Computed values

Q: What does LDA give for trigonal ordered PtS0.75Se0.5Te0.75 [P3m1, No. 156]?
A: The density of states within about 0.4 eV of the Fermi level is 0.556 states/eV per atom.

Task: estimate the PBEsol result for BaSi6N8 [Imm2] (+1.8% shear strain between [001] and [010]).
Answer: calculated band gap 3.18 eV

Task: estimate the PBE+D3(BJ) result for Mo3ReS8 [P-6m2] (+1% uniaxial strain along [11-20]).
Answer: volume 17.2 Å³/atom

Task: estimate the PET-MAD-S 1.6 (machine-learned potential) result for In3N2As [P3m1].
Answer: volume 19.2 Å³/atom

Task: estimate the MACE-MPA-0 (machine-learned potential) result for cubic HgLi3 [Pm-3m, No. 221].
Answer: shear modulus (Hill average) 13.33 GPa, Young's modulus (Hill average) 34.41 GPa, elastic constant C11 35.34 GPa, elastic constant C12 23.35 GPa, elastic constant C44 22.58 GPa and Poisson's ratio (Hill average) 0.290

Task: estimate the PBEsol result for C15 Au2Na (remark: without LO-TO splitting).
Answer: highest zone-center phonon frequency 208 cm-1

Task: estimate the RPBE result for orthorhombic Ge3Pd3TaTi2 [Amm2, No. 38].
Answer: density of states within about 0.2 eV of the Fermi level 0.512 states/eV per atom

Task: estimate the vdW-DF-cx result for monoclinic N2P2Sn3 [P21/m, No. 11] (remark: doubtful).
Answer: density of states within about 0.4 eV of the Fermi level 0.032 states/eV per atom

Task: estimate the GFN1-xTB (tight binding) result for SC16 cuprous bromide (remark: without LO-TO splitting).
Answer: highest zone-center phonon frequency 182 cm-1
Experiment gives CuBr (F-43m) a highest zone-centre phonon of 138 cm⁻¹ (single crystal, 80 K, Raman).

Task: estimate the PBE result for a 2D sheet of LuNbSe4 (uniaxial ΔL/L0 = +0.75% along the in-plane direction orthogonal to a shortest lattice vector).
Answer: lattice constant a 3.702 Å, lattice constant b 6.682 Å, mean distance to the nearest neighbour 2.638 Å, height between the outermost atoms 3.205 Å, shortest distance from Se to its first shell of neighbours 2.596 Å and longest distance from Se to its first shell of neighbours 2.802 Å

Task: estimate the PBEsol result for a sheet of SnGeO2 (-1.2% uniaxial strain along a shortest lattice vector).
Answer: electron affinity 2.58 eV

Q: What does PBEsol give for monoclinic CoRuSi2 [P21, No. 4]?
A: The net magnetic moment is 0.18 μB/atom.

Q: What does HSE06@PBE give for monoclinic ordered Mg0.25Cd0.5Zn0.25O [Pm, No. 6]?
A: The calculated band gap is 1.90 eV.

Q: What does PBE give for cubic AlBe4Cu [F-43m, No. 216] ((110) biaxial strain, ε∥ = -4.5%, ε⊥ = 0)?
A: The mean distance to the nearest neighbour is 2.195 Å, the shortest distance from Cu to its first shell of neighbours is 2.419 Å and the longest distance from Cu to its first shell of neighbours is 2.617 Å.

Task: estimate the PBE+D3(BJ) result for BaGeAs2 [P3m1].
Answer: volume 33.1 Å³/atom

Task: estimate the MACE-MPA-0 (machine-learned potential) result for trigonal AlGa4InN6 [P3m1, No. 156].
Answer: shear modulus (Hill average) 91.50 GPa, Young's modulus (Hill average) 229.4 GPa, elastic constant C11 293.9 GPa, elastic constant C12 101.5 GPa, elastic constant C13 67.63 GPa and elastic constant C33 333.4 GPa

Task: estimate the PBEsol result for rammelsbergite (nickel diarsenide) [Pnnm, No. 58] ((001) biaxial strain, ε∥ = +1.6%, ε⊥ = 0).
Answer: density of states within about 0.2 eV of the Fermi level 0.417 states/eV per atom, energy relative to the unstrained cell 7.177 meV/atom and mean in-plane stress, positive in tension 4.428 GPa

Q: What does PBEsol+D3(BJ) give for monoclinic GeIn2Na2S6 [Cc, No. 9] (uniaxial [001] strain of -1.6%)?
A: The calculated smallest direct gap is 2.222 eV.
As measured, unstrained GeIn2Na2S6 (Cc) has a band gap of 3.17 eV (powder, 298 K, UV-vis diffuse reflectance).

Q: What does PBE give for hexagonal lanthana (remark: doubtful)?
A: The hole mass (harmonic mean over directions) is 2.086 m_e.

Q: What does LDA give for orthorhombic ordered In0.5Ga0.5P0.5Sb0.5 [Pmm2, No. 25] ((001) biaxial strain, ε = -2.4%)?
A: The energy relative to the unstrained cell is 9.651 meV/atom and the mean in-plane stress, positive in tension is -2.410 GPa.

Task: estimate the PBE result for ZrTiGe4O12 [C2] (remark: doubtful).
Answer: hole mass (harmonic mean over directions) 2.535 m_e

Task: estimate the PBEsol+SOC result for monoclinic ordered IrPdSi1.5Ge0.5 [Pm, No. 6].
Answer: density of states within about 0.2 eV of the Fermi level 0.193 states/eV per atom

Q: What does PBEsol give for AlC3Nb4 MAX phase?
A: The lattice constant a is 3.120 Å, the lattice constant c is 24.12 Å, the density is 7.098 g/cm³, the mean distance to the nearest neighbour is 2.267 Å, the shortest distance from Al to its first shell of neighbours is 2.880 Å and the longest distance from Al to its first shell of neighbours is 3.120 Å.
In experiments on it, a = 3.13, c = 24.12 Å and the density is 7 g/cm³ (413 MAX phase).

Task: estimate the PBE result for tetragonal InN2Y [P4/mmm, No. 123] (P = 3 GPa).
Answer: volume 13.8 Å³/atom

Task: estimate the r2SCAN result for Ba3Ti2ZrO9 [Cmmm] (-2.4% biaxial strain in the (001) plane, other dimensions held).
Answer: mean in-plane stress, positive in tension -11.66 GPa

Q: What does PBEsol give for beta-silver(I) iodide [P63mc, No. 186]?
A: The lowest optical phonon at the zone centre (negative if imaginary) is 20.72 cm⁻¹.

Q: What does PBE+D3 give for a 2D sheet of P2S6Sn?
A: The ionization energy is 6.33 eV.

Task: estimate the HSE03 result for SnGeO4 [Cmmm].
Answer: calculated smallest direct gap 2.607 eV

Q: What does r2SCAN give for C54 titanium disilicide [Fddd, No. 70] (uniaxial [100] strain of -0.75%)?
A: The density of states within about 0.2 eV of the Fermi level is 0.353 states/eV per atom.

Q: What does rev-vdW-DF2 give for monoclinic ordered PdTe0.5Se1.5 [Pc, No. 7] ((001) biaxial strain, ε = -1.5%)?
A: The lattice constant a is 6.277 Å, the lattice constant b is 6.220 Å, the lattice constant c is 6.531 Å, the density is 7.521 g/cm³, the mean distance to the nearest neighbour is 2.548 Å and the shortest distance from Te to its first shell of neighbours is 2.657 Å.

Task: estimate the PBEsol result for SrPbSn2O6 [P4/mmm] (remark: doubtful).
Answer: hole mass (harmonic mean over directions) 1.305 m_e

Task: estimate the PBEsol result for a 2D sheet of tungsten disulphide (under an in-plane biaxial strain of -0.5%).
Answer: hole mass (harmonic mean over directions) 0.417 m_e, energy relative to the unstrained cell 0.925 meV/atom and mean in-plane stress, positive in tension -0.946 N/m